* Mg3BN3 (P4/mmm): PBE0 theoretical E_gap 1.96 eV
* wurtzite cadmium(II) sulfide, uniaxial strain ε = +1% along [0001]: MGGAC theoretical E_gap 2.18 eV; vs experimental value: unstrained CdS (wurtzite, P63mc): band gap 2.42 eV (at Γ)
* Cd4HgSSe4 (R3m), +1.6% biaxial strain in the (0001) plane, other dimensions held: HSE06 theoretical E_gap 0.90 eV
* orthorhombic GaPdRhZn (No. 35): optPBE-vdW theoretical E_gap 0.00 eV
* orthorhombic AgGaSc (No. 44): MS-B86bl theoretical E_gap 0.00 eV
* tetragonal Cl8HfTh (No. 119), +0.5% (110) biaxial strain: HSE06 theoretical E_gap 4.64 eV
* orthorhombic BeHgTe3Zn (No. 44): DSH theoretical E_gap 1.89 eV
* ZrPt2Se6 (P-3m1): HSE06+D3(BJ) theoretical E_gap 0.00 eV
* rhombohedral AlAsPSc (No. 160), +1% (11-20) biaxial strain: B1WC theoretical E_gap 1.60 eV
* monoclinic Al3N2O6Sc3 (No. 12): DSH theoretical E_gap 5.12 eV
* orthorhombic Au2NiZn (No. 47): HSE06 theoretical E_gap 0.00 eV
* trigonal Al2GaN3 (No. 164), pressure: 8 GPa: HSE06 theoretical E_gap 4.56 eV; vs experimental value: Al2GaN3 (alloy, P63mc): band gap 4.87 eV (film, optical transmittance and reflectance)
* GaB3N3P (R3m): evGW@r²SCAN theoretical E_gap 1.24 eV
* zinc-blende SiGe (F-43m), +1.2% uniaxial strain along [001]: r²SCAN theoretical E_gap 0.70 eV; vs experimental value: Si0.5Ge0.5 (alloy, amorphous): optical gap 1.45 eV (film, hydrogenated a-Si,Ge:H, about 50 at.% Ge, glow discharge, Tauc plot)
* orthorhombic NbW (No. 65): HSE06 theoretical E_gap 0.00 eV
* monoclinic Al8P5Sb3 (No. 6): r²SCAN+SOC theoretical E_gap 0.74 eV
* NbRhPb (F-43m), on the lattice of NbRhSn: MS2 theoretical E_gap 1.07 eV
* monoclinic CdO16W4Zn3 (No. 3): r²SCAN theoretical E_gap 3.28 eV
* tetragonal Al5AsP4 (No. 119), uniaxial strain ε = -1.2% along [100]: HSE06 theoretical E_gap 2.08 eV
* GaAl2As2Sb (I-4m2): evGW@r²SCAN theoretical E_gap 1.90 eV
* rhombohedral Pb3Te4Zn (No. 160): HSE12s theoretical E_gap 0.95 eV
* hexagonal copper silver sulfide (No. 194), fixed NaCuS cell: HSE03 theoretical E_gap 0.00 eV; vs experimental value: unstrained AgCuS (room-temperature orthorhombic (beta), Cmc21): band gap 0.9 eV (optical diffuse reflectance)
* LuNaSSe (R-3m): HSE06 theoretical E_gap 3.34 eV
* Ce4Mn4Si3Ge (I4mm): HSE06 theoretical E_gap 0.00 eV